Simulation summary

Q: What does r2SCAN give for M'-type LuTaO4 (-0.75% biaxial strain in the (010) plane)?
A: The volume is 12 Å³ per atom.
Experiment gives unstrained LuTaO4 (P2/c) a volume of 11.92 Å³/atom (diffraction).

Q: What does r2SCAN give for Cd2ZnSe2Te in P3m1?
A: The volume is 29 Å³ per atom.

Q: What does MACE-MPA-0 (machine-learned potential) give for HfMo6P4 in P-6m2, no. 187 (at 1.5 GPa)?
A: The volume is 14 Å³ per atom.

Task: estimate the PET-MAD-S 1.6 (machine-learned potential) result for Mg2SnCdSe4 in C2/m, no. 12 (+0.75% biaxial strain in the (010) plane).
Answer: volume 23 Å³ per atom

Q: What does r2SCAN give for MgLiP in P4/nmm, no. 129?
A: The volume is 16 Å³ per atom.

Q: What does r2SCAN give for Pb3Cu2O5 in Immm?
A: The volume is 15 Å³ per atom.

Q: What does PBEsol give for cubic SrHfO3 in Pm-3m, no. 221?
A: The volume is 14 Å³ per atom.

Q: What does rVV10 give for C8H12S4 in P-1, no. 2 (at 1.5 GPa)?
A: The volume is 10 Å³ per atom.

Task: estimate the r2SCAN+D3(BJ) result for Ga7AlTe3Se5 in P3m1.
Answer: volume 27 Å³ per atom

Task: estimate the optB88-vdW result for PbTa2O6 in P4/mmm.
Answer: volume 14 Å³ per atom

Q: What does PBEsol give for Zn4Hg3Se3Te4 in R3m, no. 160 (+1% biaxial strain in the (0001) plane)?
A: The volume is 29 Å³ per atom.

Task: estimate the HSE06 result for Pt2NiTi3 in R3m, no. 160.
Answer: volume 18 Å³ per atom